First-principles data

According to HSE06, In$_3$Al$_2$N$_4$As (R3m, No. 160) ((10$\bar{1}$0) biaxial strain, ε = -3%) has a calculated energy band gap of 0.00 eV.

According to HSE06, BaSe$_3$ (C2/m, No. 12) has a calculated energy band gap of 0.00 eV. Experimentally, BaSe3 (P-421m) has a band gap of 1.6 eV (powder, optical absorption edge).

At the HSE06 level, Nb$_5$In (P$\bar{6}$2m, No. 189) (keeping the Zr$_5$In lattice) shows a calculated energy band gap of 0.00 eV.

According to LDA, Ti$_5$MoCo$_4$ (P4/mmm, No. 123) ((110) biaxial strain, ε = +0.75%) has a calculated energy band gap of 0.00 eV.

According to rSCAN, AuB (P4/nmm, No. 129) (keeping the IrB lattice) has a calculated energy band gap of 0.00 eV.

According to PBEsol, CaRuO$_4$ (I4$_1$/a, No. 88) ((001) biaxial strain, ε = +1%) (remark: doubtful: the gap is so narrow that the bands may be crossed or inverted) has a calculated energy band gap of 0.11 eV.

According to HSE06, TiCuIn (P6$_3$/mmc, No. 194) has a calculated energy band gap of 0.00 eV.

At the r²SCAN+SOC level, CdHgSe$_2$ (P4/mmm, No. 123) shows a calculated energy band gap of 0.00 eV.

According to WC, orthorhombic CsPbBr$_3$ (Pnma, No. 62) (-0.8% strain applied along the [010] axis) has a calculated energy band gap of 2.89 eV.

According to LC-ωPBE, In$_4$P$_3$Sb (Amm2, No. 38) has a calculated energy band gap of 4.94 eV.

According to HISS, La$_2$PdCuGe$_2$ (P$\bar{6}$m2, No. 187) (+0.8% strain applied along the [1$\bar{1}$00] axis) has a calculated energy band gap of 0.00 eV.

According to HSE06, BaYAuTe$_3$ (Cmcm, No. 63) (keeping the BaLaAuTe$_3$ lattice) has a calculated energy band gap of 1.39 eV.